Simulation summary

Calculations on rhombohedral Zn4HgSSe4 in R3m with TASK yield a m_e* of 0.16 m₀.

With r2SCAN, we obtain for monoclinic NiCo7Ti4 in P2/m (P = 10 GPa) an average volume per atom of 11.4 Å3/atom.

With SevenNet-l3i5 (machine-learned potential), we obtain for CsMg4SbBi2 in P4/mmm an average volume per atom of 33.2 Å3/atom.

With HSE06, we obtain for orthorhombic PtIrSi2 in Pmn21 a theoretical band gap of 0.00 eV.

With evGW0@r2SCAN, we obtain for monoclinic InTlCaCl4 in Cm a theoretical band gap of 5.14 eV.

Calculations on trigonal Zn3MgSe2Te2 in P3m1 with PBEsol+D3 (remark: doubtful: it includes the strain energy of another functional's geometry) yield a formation enthalpy of -0.55 eV/atom.

Calculations on tetragonal Sn3CuSr in I4mm with HSE06 (remark: without LO-TO splitting) yield a highest Γ-point phonon frequency of 183 1/cm.

With HLE16, we obtain for orthorhombic Ga4InAs5 in Imm2 a m_e* of 0.03 m₀.

With r2SCAN, we obtain for Pt5Ag3 in R-3m (on the lattice of Pt5Pd3) a DOS within ~0.2 eV of E_F of 0.634 states/eV per atom.

With LDA, we obtain for CdPdAu6 in I4/mmm (remark: doubtful: it includes the strain energy of another functional's geometry) a formation enthalpy of -0.10 eV/atom.

Calculations on Cd3Zn4S7 in R3m with DD-r2SCANH yield a theoretical band gap of 2.80 eV.

With r2SCAN, we obtain for monoclinic Au5Rh3Ti4 in C2/m an average distance between Rh and its 12 nearest neighbours of 2.775 Å and an average distance between Au and its 12 nearest neighbours of 2.833 Å.

Calculations on monoclinic Cd2Zn2SeS2Te in Cm with HSE06 yield a calculated density of 5.059 g/cm³, an average nearest-neighbor distance ⟨d_NN⟩ of 2.469 Å, a cell length a of 15.45 Å, a cell parameter along the b axis of 4.163 Å, a cell parameter along the c axis of 7.230 Å and a β (conventional cell) of 117.9 deg.

Calculations on MgTaCu4 in F-43m with r2SCAN yield an average volume per atom of 13.5 Å3/atom.

Calculations on Y5SbP4 in Immm with MACE-MPA-0 (machine-learned potential) (remark: without LO-TO splitting) yield a highest Γ-point phonon frequency of 288 1/cm.

With HSE06, we obtain for rhombohedral Cu3HfSeS3 in R3m an average volume per atom of 22.7 Å3/atom.

With r2SCAN+rVV10, we obtain for orthorhombic Fe3Ru3ZrHf2Si3 in Imm2 an average volume per atom of 13.6 Å3/atom.

Calculations on monoclinic W2VS4 in C2/m with PBEsol yield a DOS within ~0.4 eV of E_F of 0.629 states/eV per atom, a spin polarisation near the Fermi level of 0.79 %, a Hill-averaged shear modulus G_H of 86.04 GPa, a Young's modulus (Voigt–Reuss–Hill average) of 209.3 GPa, a Γ-point frequency of the computational cell's topmost phonon branch of 401.4 1/cm and a largest single-site spin moment (m_max) of 0.212 μB.

With TPSSh, we obtain for trigonal Ga5InP3As3 in P3m1 an average volume per atom of 22.5 Å3/atom.

With PBEsol, we obtain for trigonal PtRbO6Cl in P312 (uniaxially strained by +1% along [0001], zero transverse strain) a static dielectric constant κ of 9.3.

With LDA (VWN), we obtain for 3R-NbS2 in R3m (+0.5% biaxial strain in the (0001) plane) a DOS within ~0.2 eV of E_F of 0.962 states/eV per atom and a Fermi-surface average of v_F of 2.247 10⁵ m/s.

Calculations on monoclinic CrTiNa2S4 in P2/m with mBEEF (remark: doubtful: the cell isn't fully relaxed) yield a magnetic moment of 0.50 Bohr magnetons per atom.

Calculations on monoclinic Sn5GeSi3C in Cm (P = 1.5 GPa) with r2SCAN+SOC yield a DOS within ~0.2 eV of E_F of 0.045 states/eV per atom.

Calculations on cubic ZnLa2Mg in Fm-3m with optB86b-vdW yield a DOS within ~0.2 eV of E_F of 0.991 states/eV per atom and a Fermi-surface average of v_F of 3.610 10⁵ m/s.

With sX-LDA, we obtain for alpha-oxygen (P = 4.5 GPa) a theoretical band gap of 5.46 eV.

With HSE06, we obtain for rhombohedral ZnMgPb3Te5 in R3m (remark: doubtful: the gap is so narrow that the bands may be crossed or inverted) a theoretical band gap of 0.13 eV.

With optB86b-vdW, we obtain for cubic Cu7Ti in Fm-3m a magnetic moment of 0.08 Bohr magnetons per atom.

With r2SCAN, we obtain for ZnAl2SeTe3 in P1 (-2.25% uniaxial strain along [001], other dimensions held) a static dielectric constant κ of 9.4.

Calculations on tetragonal GaPt2LaGe in I4mm with PBEsol yield a formation enthalpy of -0.90 eV/atom.

With r2SCAN, we obtain for trigonal In2AuPd2 in P3m1 a DOS within ~0.2 eV of E_F of 0.375 states/eV per atom, a directionally averaged bare plasma frequency of 6.537 eV, a Drude ħω_p (ab-plane component) of 7.188 eV, a Drude plasma energy ħω_p along the c axis of 4.988 eV, an orientation-averaged ρλ product of 11.17 10⁻¹⁶ Ω m² and a ρλ perpendicular to the c-axis of 9.560 10⁻¹⁶ Ω m².

When CuO (C2/c) is measured, the volume is 9.85 Å³/atom (diffraction). Calculations on CuO in P42/mmc with MS-B86bl yield an average volume per atom of 11.1 Å3/atom.

With optPBE-vdW, we obtain for hexagonal SnCuSc in P63mc a DOS within ~0.2 eV of E_F of 0.212 states/eV per atom.